- KAg₂PS₄ (space group I4̄2m, No. 121), using the r²SCAN-relaxed structure: B3LYP computed band gap 2.6 eV [measured: band gap = 2.92 eV (powder, optical absorption edge)]
- α-CoI₂ (space group P3̄m1, No. 164): HSEsol computed band gap 2.5 eV
- melilite-type Sr₂CdGe₂OS₆, using the r²SCAN-relaxed structure: an optimally tuned hybrid with spin-orbit coupling computed band gap 4.5 eV [measured: band gap = 2.95 eV (optical)]
- scheelite-type PbMoO₄: B3LYP computed band gap 4.5 eV
- YCd₄O(BO₃)₃ (space group Cm, No. 8), using the r²SCAN-relaxed structure: DD-RSH-CAM with spin-orbit coupling computed band gap 5.3 eV
- Cs₂CrO₄ (space group Pnma, No. 62): revPBE+D3 computed band gap 3.1 eV
- rock-salt SrTe (space group Fm-3m), on the r2SCAN+rVV10 structure: r²SCAN0 computed band gap 3.4 eV [measured: smallest direct gap = 3.6 eV (optical spectroscopy)]
- cubic In₂O₃: HSE06+D3 computed band gap 2.8 eV [measured: band gap = 2.8 eV (cubic, direct)]
- Al₂Mo₃O₁₂ (space group P2₁/c, No. 14): r²SCAN0 computed band gap 6.6 eV
- Zn2MoO4(SeO3) (space group P21), on the r2SCAN structure: QSGW computed band gap 7.4 eV
- euclase (BeAlSiO₄(OH)): B3LYP computed band gap 7.8 eV
- X2-Y2SiO5 (space group C2/c): HSE06 computed band gap 6.5 eV [measured: optical gap = 6.69 eV (8 K)]